Calculated properties

Compound  Symmetry  System  Method  Remark  Result  experiment
rubidium potassium carbide RbKC₂  No. 62  -  DFT-HSE06  -  unit-cell edge length a 7.904 Å; cell length b 5.756 Å; unit-cell edge length c 9.020 Å  a = 8.086, b = 5.218, c = 9.584 Å (298 K, laboratory powder X-ray diffraction, on the paper's own axes)
Hf₅SSe₉  No. 156  neutral O interstitial defect (Oᵢ), 45-site supercell, all Δμ = 0 relative to the elemental phases  rVV10  -  formation enthalpy -1.9 eV  -
TiAl6  C2/m  (100) surface, 9.5 Å film  WC  -  work function 3.7 eV  -
GaAl3As3Sb  P3m1  (11-20) surface, 4.1 Å film  MS-PBEl  -  electron affinity (EA) 3.6 eV  -
HfCo5  F-43m  Ni substituting for Co (16-fold site), 1 in 20  DFT-PBEsol  -  density of states N(E) averaged over approximately E_F ± 0.4 eV 1.370 states/eV per atom; DOS spin polarization near E_F -66.52 %; total spin moment per cell 24.95 Bohr magnetons; largest on-site spin moment 1.657 Bohr magnetons  -
Mo₅S₆Se₄  No. 8  -  r2SCAN+D3(BJ)  -  formation energy per atom -0.9 eV atom⁻¹  -
mercury zinc sulfide HgZn₃S₄  No. 160  neutral Zn-on-Hg antisite (Zn_Hg) (site 1 of 2), 48-site supercell, all Δμ = 0 relative to the elemental phases  DFT-PBEsol  -  formation enthalpy -1.5 eV  -
CaNiGe  P4/nmm  (100) surface, 10.3 Å film  DFT (LDA)  -  work function 3.5 eV  -
intermetallic SrRhSn  No. 129  neutral Rh vacancy (V_Rh), simulation box of 24 atoms  DFT-HSE06  -  density of states N(E) averaged over approximately E_F ± 0.4 eV 0.527 states/eV per atom  -
HfB12  Fm-3m  -  DFT (LDA)  -  density of states N(E) averaged over approximately E_F ± 0.4 eV 0.098 states/eV per atom  -
intermetallic HfZrGa₂  No. 109  (110) surface, film 6.8 angstroms in thickness  DFT-HSE06  -  density of states N(E) averaged over approximately E_F ± 0.2 eV 0.592 states/eV per atom  -
La2YIn3SeS5  Cm  -  DFT-HSE06  -  density 4.631 g/cm³; mean nearest-neighbour distance 2.888 Å; unit-cell edge length a 7.255 Å; cell length b 12.52 Å; unit-cell edge length c 7.877 Å; interaxial angle β in the conventional cell 107.6 deg  -
CaV2O5  Pmmn  La substituting for Ca, 1 in 4  SOGGA  doubtful  total spin moment per cell 0.004 Bohr magnetons; largest on-site spin moment 1.093 Bohr magnetons  -
titanium tantalum niobium carbide TiTa₃NbC₅  No. 8  neutral Ta vacancy (V_Ta) (site 3 of 3), 30-site supercell, all Δμ = 0 relative to the elemental phases  PET-OMat-S (machine-learned potential)  -  formation enthalpy 4.4 eV  -
Ca₂CdAsSb  No. 36  Cu at the Cd position (Cu_Cd), substitution level 1/6  DFT (LDA)  doubtful: it includes the strain energy of another functional's geometry  energy of substitution 0.6 eV  -
NaLiTa2S4  P-3m1  (11-20) surface, 8.3 Å film  DFT-r2SCAN  -  surface energy σ 1.5 J m-2  -
intermetallic Mn₂Fe₅Co  No. 139  Al at the Co position (Al_Co), substitution level 1/4  DFT-r2SCAN  -  density of states N(E) averaged over approximately E_F ± 0.4 eV 0.807 states/eV per atom; DOS spin polarization near E_F -56.25 %; total spin moment per cell 86.13 Bohr magnetons; largest on-site spin moment 3.337 Bohr magnetons  -
intermetallic Ti₂Pt₁₂ZnGa  No. 139  -  MS-B86bl  -  calculated VBM–CBM gap 0.0 eV  -
intermetallic TaW₇  No. 115  neutral H interstitial defect (Hᵢ), simulation box of 32 atoms  AM05  -  density of states N(E) averaged over approximately E_F ± 0.4 eV 0.468 states/eV per atom  -
barium scandium sulfide BaSc₂S₃  No. 164  (11-20) surface, film 9.5 angstroms in thickness  DFT-HSE06  -  work function 2.0 eV  -
lithium manganese chloride LiMnCl₃  No. 148  -  SCAN  -  net spin moment 1.0 μ_B/atom  -
strontium zinc tin silicide Sr₂Zn₄SnSi₃  No. 115  -  DFT-r2SCAN  -  density of states N(E) averaged over approximately E_F ± 0.4 eV 0.159 states/eV per atom  -
sodium thallium aluminum fluoride NaTl₂AlF₆  No. 225  neutral Al vacancy (V_Al), 40-site supercell, all Δμ = 0 relative to the elemental phases  PET-OMat-S (machine-learned potential)  -  formation enthalpy 12.1 eV  -
Zn₅SSe₂Te₂  No. 8  -  Stillinger-Weber (force field)  -  softest optical mode frequency at q = 0 (negative if unstable) 77.38 1/cm  -
hafnium titanium carbide HfTi₂C₂  No. 166  (11-20) surface, film 4.7 angstroms in thickness  r2SCAN+SOC  -  density of states N(E) averaged over approximately E_F ± 0.2 eV 0.712 states/eV per atom  -
hafnium zirconium molybdenum carbide HfZr₂MoC₄  No. 160  neutral Zr-on-Hf antisite (Zr_Hf), simulation box of 32 atoms  DFT-r2SCAN  doubtful: the cells may differ in a second way, such as a distortion that only some of them made, so their differences needn't come from the stated change  avg. 1NN radial relaxation around the defect (+ outward, − inward) 0.030 Å; largest host-atom relaxation distance 0.172 Å  -
silicon dioxide  No. 1  Nb at the Si position (Nb_Si) (site 2 of 4), 25% Nb-doped  PBEsol+SOC  doubtful: differences from other cells or methods may come from unequal k-meshes, smearings or other settings  largest on-site spin moment 0.643 Bohr magnetons  -
Pb2HgS3  C2/m  -  PET-OMAD-S (machine-learned potential)  -  formation energy per atom -0.4 eV atom⁻¹  -
gold copper silicide Au₂Cu₈Si  -  (100)-oriented slab, ~13 Å thick, indexed on the ordered crystal's axes, outermost Au replaced by Li  DFT-PBEsol  -  mean nearest-neighbour distance 2.451 Å; thickness between the outermost atoms 12.09 Å; substituent–host NN distance in the slab 2.539 Å  -
zirconium tantalum aluminum carbide Zr₂Ta₂AlC₃  No. 156  neutral Al vacancy (V_Al) (next to 6 Al and 6 Zr), 48-site supercell, all Δμ = 0 relative to the elemental phases  PET-OMAD-S (machine-learned potential)  -  formation enthalpy 2.3 eV  -
lanthanum cobalt copper carbide La₂CoCuC  No. 123  neutral Co-on-C antisite (Co_C), simulation box of 30 atoms  DFT (LDA)  -  density of states N(E) averaged over approximately E_F ± 0.4 eV 0.681 states/eV per atom  -
intermetallic HfGaAl₂  No. 139  neutral Hf-on-Al antisite (Hf_Al), simulation box of 36 atoms  r2SCAN+D3(BJ)-ATM  -  density of states N(E) averaged over approximately E_F ± 0.4 eV 0.308 states/eV per atom  -